We ran SevenNet-l3i5 (machine-learned potential) on rock salt zirconium(III) nitride (under uniaxial strain of -0.8% in the [001] direction) and found that its energy relative to the unstrained cell is 1.043 meV/atom and its uniaxial stress, positive in tension is -3.455 GPa.

When LuIn₂GaO₆ (P6̄m2, #187) is calculated with rVV10, the theoretical band gap is 1.2 eV.

When Co₆TaGeSi (P6̄, #174) is calculated with PBEsol (remark: doubtful), the spin polarisation near the Fermi level is -38.52 %.

When Ag₂HBr (P4/nmm, #129) is calculated with HSE06@PBE, the theoretical band gap is 1.9 eV.

We ran PBE on a sheet of MoTe2 (+4.8% uniaxial strain along a shortest lattice vector) and found that its lowest optical phonon at the zone centre (negative if imaginary) is 108.8 cm⁻¹.

We ran rev-vdW-DF2 on B₂NAs (Pmm2, #25) and found that its volume is 14 Å³/atom.

We ran LDA on FeCoB₂ (I4̄m2, #119) and found that its density of states within about 0.2 eV of the Fermi level is 0.590 states/eV per atom, its spin polarisation near the Fermi level is -42.72 % and its largest spin moment on one atom is 1.449 μB.

We ran MACE-MPA-0 (machine-learned potential) on ordered Mg₀.₃₇₅Zn₀.₆₂₅O (P3m1, #156) (P3m1 ordering, 38% unlike pairs) and found that its energy of formation is -2.0 eV/atom.

We ran r2SCAN on ZrTi2NbSi8 (Pm) (-2% uniaxial strain along [100]) and found that its theoretical band gap is 0.0 eV.

We ran PBE on Si5C4Ge (Cm) and found that its density of states within about 0.2 eV of the Fermi level is 0.117 states/eV per atom.

When ZnSnN₂ (zinc tin nitride) (P3m1, #156) is calculated with MACE-MPA-0 (machine-learned potential), the lowest optical phonon at the zone centre (negative if imaginary) is 79.34 cm⁻¹.

We ran r2SCAN on a sheet of PbGeSe2Te and found that its density of states within about 0.2 eV of the Fermi level is 0.658 states/eV per atom.

We ran PBE on zinc blende tantalum(III) nitride (F4̄3m, #216) and found that its density of states within about 0.2 eV of the Fermi level is 0.625 states/eV per atom and its mean Fermi velocity is 3.881 10⁵ m/s.

When KYZr₂O₆ (P4/mmm, #123) is calculated with PBE (remark: doubtful), the mean electron mass is 0.54 m_e.

Measurements on unstrained CoSi2 (Fm-3m) find a volume of 12.87 Å³/atom (diffraction). We ran GFN1-xTB (tight binding) on fluorite-type cobalt disilicide (-1% equibiaxial strain in (001)) and found that its volume is 14 Å³/atom.

When zinc-blende CdTe (F-43m) (+1% uniaxial strain along [111]) is calculated with PBEsol, the energy relative to the unstrained cell is 0.457 meV/atom and the uniaxial stress, positive in tension is 0.519 GPa.